{"formula": "Ni15CoFe4", "sg": "P4/mmm, No. 123", "case": "uniaxial strain ∥ [110]: -3%", "xc": "MEAM (force field)", "volume [Å^3/atom]": 11.0}
{"formula": "AuAg", "sg": "P21/m", "xc": "WC", "volume [Å^3/atom]": 17.2}
{"formula": "PtCs2F6", "sg": "P-3m1, No. 164", "xc": "CHGNet 0.3.0 (machine-learned potential)", "volume [Å^3/atom]": 20.3}
{"formula": "CsCl-type ZnO", "experiment": "ZnO (P63mc): volume = 11.80 Å³/atom (diffraction)", "xc": "optPBE-vdW", "volume [Å^3/atom]": 9.8}